Computed values

Crystal & Space group & Case & Functional & Remark & Result & experimental value \\
\hline
Pd$_{7}$Cd & Fm$\bar{3}$m, cubic & - & PBEsol & - & bulk modulus 186 GPa & - \\
Ca$_{4}$CdSn$_{2}$ & R$\bar{3}$m, rhombohedral & under an applied pressure of 8 GPa & HSE06 & - & theoretical band gap 0.00 eV & - \\
NaGaAs & C2/m, monoclinic & - & LDA & doubtful: it includes the strain energy of another functional's geometry & formation energy -0.36 eV/atom & - \\
TaMoSSe$_{3}$ & P3m1, trigonal & - & optB88-vdW & - & density of states within about 0.2 eV of the Fermi level 0.491 states/eV per atom & - \\
Ag$_{3}$SCl$_{2}$ & Immm, orthorhombic & - & SevenNet-l3i5 (machine-learned potential) & doubtful: it relaxed to a cell whose proportions differ from the given one's by over 8%; without LO-TO splitting & highest zone-center phonon 198 cm-1 & - \\
BaSrTi$_{2}$O$_{6}$ & P4mm, tetragonal & ε$_{biax}$ = -0.8% in the (001) plane & rigid-ion Morse (force field) & doubtful & volume 12.4 Å³/atom & - \\
AuInSTe & R3m, rhombohedral & - & PBEsol+SOC & - & density of states within about 0.2 eV of the Fermi level 0.290 states/eV per atom & - \\
PbAuF5 & P-1 & - & PBEsol & - & bulk modulus 11 GPa & - \\
BaTiS$_{4}$ & C2/c, monoclinic & ε$_{biax}$ = -2% in the (100) plane & r²SCAN & doubtful & electron effective mass 2.41 m_e & - \\
In5N3As2 & C2 & - & r²SCAN+D3(BJ)-ATM+SOC & - & formation energy -0.10 eV/atom & - \\
NO2 & P21/c & - & rev-vdW-DF2 & - & bulk modulus 11 GPa & NO2 (ionic nitrosonium nitrate, orthorhombic, Pna21): bulk modulus 42.3 GPa (298 K, Vinet fit, extrapolated to zero pressure, X-ray diffraction compression) \\
Hf$_{2}$TiWC$_{4}$ & C2/m, monoclinic & - & SevenNet-0 (machine-learned potential) & - & bulk modulus 257 GPa & - \\
La$_{2}$AgPtGa$_{4}$Al$_{8}$ & I4/mmm, tetragonal & - & vdW-DF3-opt1 & - & density of states within about 0.4 eV of the Fermi level 0.257 states/eV per atom & - \\
Hf$_{2}$Ni$_{3}$Si$_{4}$ & P$\bar{3}$m1, trigonal & - & MACE-MPA-0 (machine-learned potential) & - & formation energy -0.39 eV/atom & - \\
Al$_{2}$SbP & I$\bar{4}$2d, tetragonal & under an applied pressure of 0.5 GPa & PBEsol & - & median energy of the optical transitions 3.914 eV & - \\
NaAg2PCl6 & R3 & - & r²SCAN+D3(BJ) & - & hole mass (harmonic mean over directions) 1.240 m_e & - \\
BaBiCuS2Se & Cmcm & - & HSE06 & - & theoretical band gap 2.18 eV & - \\
Zr$_{2}$S$_{3}$Se & Fmm2, orthorhombic & under an applied pressure of 12 GPa & rVV10 & - & density of states within about 0.2 eV of the Fermi level 0.450 states/eV per atom & - \\
Mg2Ti4CN & P-3m1 & - & rMS-RPBEl & - & density of states within about 0.2 eV of the Fermi level 0.641 states/eV per atom & - \\
Bi$_{2}$S$_{2}$Se & R$\bar{3}$m, rhombohedral & - & LDA (VWN) & - & theoretical smallest direct gap 0.517 eV & - \\
cubic SrTiO$_{3}$ & Pm$\bar{3}$m, cubic & ε$_{biax}$ = -2.4% in the (111) plane & evGW@r²SCAN & - & theoretical smallest direct gap 4.519 eV & unstrained SrTiO3 (cubic perovskite, Pm-3m): smallest direct gap 3.77 eV (single crystal, 300 K, spectroscopic ellipsometry) \\
CsAsH & C2/m, monoclinic & - & PBEsol & doubtful & electron effective mass 0.41 m_e & - \\
tetragonal Bi$_2$MgSn & I$\bar{4}$2d & at p = 1.5 GPa & r²SCAN & - & lattice constant a 6.638 Å; lattice constant c 13.13 Å; density 6.438 g/cm³; mean distance to the nearest neighbour 2.852 Å; shortest distance from Mg to its first shell of neighbours 2.839 Å; longest distance from Mg to its first shell of neighbours 2.839 Å & - \\
Zr$_{2}$I$_{5}$Br & Amm2, orthorhombic & at the lattice parameters of Zr$_{2}$I$_{5}$Cl & r²SCAN+D3(BJ) & doubtful: a control may not isolate what it is meant to, or may not be quite as described & shear modulus (Hill average) 8.35 GPa; Young's modulus (Hill average) 20.36 GPa & - \\